| compound | space group | case | experiment | functional | remark | cell volume per atom [A^3/atom] |
|---|---|---|---|---|---|---|
| cubic GaP (gallium(III) phosphide) | #205 | - | GaP (F-43m): volume 20.24 Å³/atom (diffraction) | GFN1-xTB (tight binding) | - | 21.0 |
| Nb3VC3 | R3m | - | - | r²SCAN | - | 11.9 |
| rhombohedral SrZrSb2 | #166 | - | - | mBEEF | - | 30.2 |
| tetragonal MnCoSe2 | #115 | - | - | r2SCAN+rVV10 | doubtful: it relaxed to a cell whose proportions differ from the given one's by over 8% | 22.2 |
| hexagonal UCoGa | #189 | biaxially strained by +0.8% in the (0001) plane | - | GGA-PBEsol | - | 15.9 |
| Re3Ir | Pm-3m | +2% biaxial strain in the (001) plane | - | GGA-PBEsol | - | 14.7 |
| tetragonal CdSe (cadmium selenide) | #136 | - | CdSe (P63mc): volume 28.05 Å³/atom (diffraction) | Stillinger-Weber (force field) | - | 30.1 |
| tetragonal Zr5WZn2 | #139 | biaxially strained by -2% in the (110) plane | - | CHGNet 0.3.0 (machine-learned potential) | - | 19.9 |